First-principles data

LaOSe2Te [P4/nmm], (001) plane strained biaxially by +0.75% | DFT (PBEsol) | volume 23.3 Å³/atom
Al2Ga3P4Sb [Imm2], (001) plane strained biaxially by +3% | PET-OMAD-S (machine-learned potential) | volume 22.3 Å³/atom
zinc-blende magnesium monosulfide | vdW-DF3-opt2 | volume 22.7 Å³/atom [lab value: MgS (Fm-3m): volume 17.61 Å³/atom (diffraction)]
TaP (tantalum monophosphide) [I4_1md], +2% strain applied along the [001] axis | DFT (PBEsol) | volume 15.6 Å³/atom
AsS2 [C2/m] | DFT (LDA) | volume 19.1 Å³/atom
BaCuSO6 [P312] | MACE-MPA-0 (machine-learned potential) | volume 13.6 Å³/atom
double perovskite Ba2YSbO6 [Fm-3m] | hybrid DFT (HSE06) | volume 14.9 Å³/atom
N3NbTaTi [P3m1], at 3 gigapascals | DFT (r2SCAN) | volume 10.2 Å³/atom
Pb3S2Te [P-3m1] | optPBE-vdW | volume 30.1 Å³/atom
Cr3Ga2 [P4/mbm] | DFT (PBEsol) (remark: not the ground state) | volume 12.8 Å³/atom
IrSiTi [Pnma], at 10 gigapascals | PET-OMAD-S (machine-learned potential) | volume 13.7 Å³/atom
Be2Hg3SSe4 [I-4m2] | optPBE-vdW | volume 24.3 Å³/atom